According to DFT-r2SCAN, V3Mn2Co (space group P4/mmm, No. 123) (remark: doubtful: the cell isn't fully relaxed) has a volume of 12.6 Å³/atom. According to rMS-RPBEl, CaMoO4 (space group I41/amd) has a volume of 15.8 Å³/atom. Experiment gives CaMoO4 (I41/a) a volume of 12.98 Å³/atom (diffraction). At the sX-LDA level, Cd3SeTe2 (space group P3m1, No. 156) shows a calculated energy gap of 0.80 eV. At the DFT (LDA) level, stannite-type Cu2HgSnTe4 shows a volume of 29.1 Å³/atom. According to DFT-r2SCAN, InGa2AlN2As2 (space group Cm, No. 8) has a lowest zone-centre optic mode frequency (negative when imaginary) of 55.89 1/cm. At the PET-OMat-S (machine-learned potential) level, In2AlP2N (space group Cm, No. 8) shows a Hill-averaged shear modulus GH of 40.92 GPa, a VRH-averaged elastic modulus E of 105.1 GPa, a Poisson's ratio νH in the Hill approximation of 0.285, a Vickers hardness HV from an empirical formula of 6.180 GPa, a longitudinal acoustic velocity (polycrystalline average) of 5.500 km s⁻¹ and a transverse acoustic velocity vT in polycrystalline form of 3.018 km s⁻¹. According to optB88-vdW, Hf2ZrN (space group Cmmm, No. 65) (uniaxial [010] strain of +2.4%) has a D(E) averaged from about 0.2 eV below to about 0.2 eV above EF of 0.485 states/eV per atom and a ⟨vF⟩ of 3.670 10⁵ m/s. At the rVV10 level, NbTe2Cl2 (space group C2/m, No. 12) shows a volume of 27.5 Å³/atom. According to DFT-PBEsol, TaW3Mo4 (space group Pmmm, No. 47) (under biaxial strain of -1.5% in the (100) plane) has a volume of 15.4 Å³/atom. According to r2SCAN+SOC, Ba3Sr (space group Cmmm, No. 65) has a formation energy from the elements of 0.00 eV atom⁻¹. According to PET-MAD-S 1.6 (machine-learned potential), AgCdIrH6 (space group F-43m) has a longitudinal acoustic velocity (polycrystalline average) of 3.563 km s⁻¹, a transverse acoustic velocity vT in polycrystalline form of 1.540 km s⁻¹ and a Debye temperature from elastic wave velocities of 248.7 K. At the DFT-PBEsol level, CsKPdSi2 (space group P-6m2, No. 187) shows an electron effective mass of 0.34 mₑ.